{"formula": "Sr₃Ag₂Zn₂P₄", "sg": "P-3m1", "case": "+2.4% isotropic strain within the (10-10) plane", "xc": "GGA-PBEsol", "mean density of states in a window of roughly ±0.4 eV centred on E_F [states/eV per atom]": 0.105, "elastic strain energy [meV/atom]": 9.005, "avg. in-plane stress (+ = tension) [GPa]": 2.775}
{"formula": "Hf₃NbO₈", "sg": "Cmmm", "case": "+1.5% [010] uniaxial strain", "xc": "GGA-PBEsol", "mean density of states in a window of roughly ±0.4 eV centred on E_F [states/eV per atom]": 0.410, "elastic strain energy [meV/atom]": 3.347, "uniaxial tensile stress (negative in compression) [GPa]": 6.648}
{"formula": "V₁₂SnAs₃", "sg": "Fm-3", "xc": "GGA-PBEsol", "mean density of states in a window of roughly ±0.4 eV centred on E_F [states/eV per atom]": 0.936}
{"formula": "Y₂FeC", "sg": "Immm", "case": "ferromagnetic (110) sheets with alternating magnetization", "xc": "GGA-PBEsol", "mean density of states in a window of roughly ±0.4 eV centred on E_F [states/eV per atom]": 0.848, "largest single-site spin moment (m_max) [μ_B]": 1.235, "total energy with respect to the ferromagnetically initialised solution [meV per Fe atom]": -8.21}
{"formula": "AlB2-type chromium diboride", "case": "+0.5% [0001] uniaxial strain", "xc": "GGA-PBEsol", "mean density of states in a window of roughly ±0.4 eV centred on E_F [states/eV per atom]": 0.687, "largest single-site spin moment (m_max) [μ_B]": 1.141, "elastic strain energy [meV/atom]": 0.168, "uniaxial tensile stress (negative in compression) [GPa]": 1.717, "expt.": "unstrained CrB2 (hexagonal C32 (AlB2-type), P6/mmm): ordered moment = 0.5 μB (single crystal, for Cr, neutron scattering)"}
{"formula": "CoAuCuBi₃", "sg": "P-3m1", "xc": "HLE17", "mean density of states in a window of roughly ±0.4 eV centred on E_F [states/eV per atom]": 0.620}
{"formula": "TiIrO₄", "sg": "I4₁md", "xc": "GGA-PBEsol", "mean density of states in a window of roughly ±0.4 eV centred on E_F [states/eV per atom]": 0.428}
{"formula": "Pr₂Hf₂O₅S₂", "sg": "I4/mmm", "xc": "GGA-PBEsol", "mean density of states in a window of roughly ±0.4 eV centred on E_F [states/eV per atom]": 1.019, "DOS spin polarization near E_F [%]": 99.88, "largest single-site spin moment (m_max) [μ_B]": 1.896}
{"formula": "L10 PtV", "xc": "GGA-PBEsol", "mean density of states in a window of roughly ±0.4 eV centred on E_F [states/eV per atom]": 0.826}
{"formula": "C12H12Br4CuN2", "sg": "P-1", "case": "+1.6% biaxial strain in the (100) plane", "xc": "HSE06+D3(BJ)", "remark": "doubtful: a missing or small moment may come from starting with too little spin, or none", "mean density of states in a window of roughly ±0.4 eV centred on E_F [states/eV per atom]": 0.065}
{"formula": "Li₁₄MnCuO₉", "sg": "P3", "case": "+3% isotropic strain within the (0001) plane", "xc": "r²SCAN", "remark": "doubtful: the cells may be in different spin or electronic states, so their differences needn't come from the stated change", "mean density of states in a window of roughly ±0.4 eV centred on E_F [states/eV per atom]": 0.197, "DOS spin polarization near E_F [%]": 18.97, "largest single-site spin moment (m_max) [μ_B]": 3.776, "elastic strain energy [meV/atom]": 4.224}
{"formula": "Hf₂Zn₃Si", "sg": "Fmmm", "xc": "HISS", "mean density of states in a window of roughly ±0.4 eV centred on E_F [states/eV per atom]": 0.236}